DFT results

Formula	Space group	Case	lab value	Theory	Result
Ag3CuF8	R-3m	-	-	DFT-r2SCAN	volume 12.6 Å³ per atom
hexagonal Gd2O3	P-3m1	-	Gd2O3 (Ia-3): volume = 15.80 Å³/atom (293 K, diffraction)	DFT-r2SCAN	volume 14.2 Å³ per atom
GaMnCuS$_3$	No. 1	UUDD spin arrangement	-	PBEsol+U	largest spin moment on one atom 4.178 μB; energy relative to the parallel start -3.282 meV per Mn atom
VYSrBaO$_6$	No. 82	using the BaSrYTaO$_6$ cell parameters	-	DFT (LDA)	computed band gap 1.37 eV